Calculated properties

Within r²SCAN, a neutral Br-site vacancy (VBr) (site 2 of 2) in Fr4AuBr3 (Cmmm) (32-atom cell, μi = μi(pure element)) is found to have a formation energy of 4.23 eV.
Y4PtGa3 (Cm) was studied in r²SCAN, where its lattice constant a equals 22.16 Å, its lattice constant b equals 4.339 Å and its lattice constant c equals 3.965 Å.
Within LDA, a neutral N-site vacancy (VN) (site 4 of 4) in Ga5N4As (R3m) (30 atoms/cell) is found to have a density of states within about 0.4 eV of the Fermi level of 0.192 states/eV per atom.
A neutral Pt antisite on the Au site (PtAu) (next to 8 Au and 4 Pt) in PtAu3 (Pmmm) (32 atoms/cell) was studied in r²SCAN, where its mean outward shift of the defect site's first shell of neighbours equals -0.018 Å and its largest shift of a host atom equals 0.022 Å.
Substitutional P on the Se site (PSe) in NpOSe (P4/nmm) (1 of 8 replaced) was studied in HSE, where its net spin moment of the cell equals 23.15 μB and its largest spin moment on one atom equals 2.823 μB.
Within r²SCAN, Ag2TcBr6 (R-3) (remark: doubtful: it includes the strain energy of another functional's geometry) is found to have a formation energy of -0.53 eV per atom.
Within HSE, a neutral As antisite on the P site (AsP) (site 1 of 3) in ordered Al0.8Ga0.2P0.6As0.4 (Cm) (30 atoms/cell) is found to have a computed widest gap near the Fermi level of 1.945 eV and a computed gap between filled and empty levels of 1.945 eV.
A neutral Mg-on-Pd antisite in Mg5Pd (P4/mmm) (24-atom cell) was studied in HSEsol, where its density of states within about 0.4 eV of the Fermi level equals 0.335 states/eV per atom.
Within r2SCAN+rVV10, the neutral H interstitial (H_i) in r-BN (R3m) (50 atoms/cell) is found to have a computed widest gap near the Fermi level of 3.601 eV and a computed gap between filled and empty levels of 0.255 eV. In the lab, undoped BN (3-layer polytype, R3m) shows an optical gap of 5.95 eV (8 K, micro-photoluminescence).
The (010) surface of CsRbIn2O2 (Cm) (7.1 Å film) was studied in r²SCAN (remark: doubtful: the cells may differ in a second way, such as a distortion that only some of them made, so their differences needn't come from the stated change), where its ionization potential equals 3.42 eV.
As substituting for Te in NaAu3TiTe4 (P-43m) (1 in 16) was studied in r²SCAN, where its computed widest gap near the Fermi level equals 0.817 eV and its computed gap between filled and empty levels equals 0.000 eV.
The (100) surface of BaSe2S (P-421m) (10.6 Å film) was studied in GGA-PBEsol, where its electron affinity equals 3.94 eV.
A neutral N-site vacancy (VN) (site 1 of 2) in B5N2PAs2 (Cm) (30 atoms/cell) was studied in LDA, where its net spin moment of the cell equals 0.971 μB and its largest spin moment on one atom equals 0.088 μB.
Sc5SiSeS4 (C2/m) was studied in r²SCAN, where its formation energy equals -1.92 eV per atom.
Substitutional Sn on the W site (SnW) (site 1 of 2) in monoclinic WO3 (P21/c) (1 of 8 replaced) was studied in TASK (remark: doubtful: the k-mesh, or the interpolation on it, may be too coarse), where its net spin moment of the cell equals 2 μB and its largest spin moment on one atom equals 0.212 μB.
Ga2AlPAs2 (010) (Imm2) (film thickness 5.9 Å) was studied in HLE16, where its ionization potential equals 6.70 eV.
Within r²SCAN, CsHgBrI2 (010) (P21/m) (film thickness 13.4 Å) is found to have an electron affinity of 3.66 eV.
Within GGA-PBEsol, CoPdNi2 (110) (P4/mmm) (film thickness 5.4 Å) is found to have a net magnetic moment of 0.90 μB per atom.
Substitutional Co on the Rh site (CoRh) (next to 8 Hf and 6 Rh) in Hf4MnRh3 (P4/mmm) (1 of 12 replaced) was studied in BEEF-vdW (remark: doubtful), where its net spin moment of the cell equals 0.916 μB.
BaRhIn2 (001) (Cmcm) (film thickness 8.0 Å) was studied in rMS-RPBEl (remark: doubtful: it includes the strain energy of another functional's geometry), where its surface energy equals 0.73 J/m².
Within MS-PBEl, a slab cut parallel to the (010) plane of Sc6SiSe5 (≈12-Å-thick layer, film plane {110} in the underlying cubic frame, outermost Sc exchanged for Y) is found to have a work function of 2.43 eV.
Within LDA, a neutral Al-site vacancy (VAl) (site 2 of 3) in In3GaAl3N7 (R3m) (42-atom cell, μi = μi(pure element)) (remark: doubtful: it includes the strain energy of another functional's geometry) is found to have a formation energy of 8.44 eV.
Within GGA-PBEsol, Nb4Co3Ni5 (Amm2) is found to have a computed band gap of 0.00 eV.
Within r²SCAN, BaMg5Ga2 (Immm) is found to have a formation energy of -0.26 eV per atom.
Within r²SCAN, substitutional Ga on the Al site (GaAl) (site 6 of 6) in ordered AlP0.875As0.125 (Amm2) (1 of 16 replaced) is found to have a substitution energy of 0.47 eV.
Ti4Cu2O (Fd-3m) was studied in GGA-PBEsol, where its lattice constant a equals 11.30 Å. When it is measured, a = 11.47 Å (E9_3).
Within r²SCAN, a neutral Sr-site vacancy (VSr) in Sr2CaPt4Ga3 (P-4m2) (30 atoms/cell) is found to have a mean outward shift of the defect site's first shell of neighbours of 0.040 Å and a largest shift of a host atom of 0.777 Å.
Within PET-MAD-S 1.6 (machine-learned potential), substitutional Cl on the C site (ClC) (site 1 of 2) in Hf4NbC2N3 (Cm) (1 of 6 replaced) is found to have a substitution energy of 2.30 eV.
Within TM, Zn substituting for Ga in Nb2GaC MAX phase (P63/mmc) (1 in 8) (remark: doubtful: it includes the strain energy of another functional's geometry) is found to have a substitution energy of 0.76 eV.
Sc3RuAg2 (110) (P4/mmm) (film thickness 9.2 Å) was studied in r²SCAN, where its computed band gap equals 0.00 eV.
CaAl2Te4 (100) (P4/nbm) (film thickness 4.0 Å) was studied in HSE03, where its computed smallest direct gap equals 2.752 eV.
Within r2SCAN+rVV10, a neutral W-on-Mo antisite (next to 4 Mo and 4 W) in NbW2Mo3 (Cmmm) (36-atom cell) is found to have a density of states within about 0.4 eV of the Fermi level of 0.437 states/eV per atom.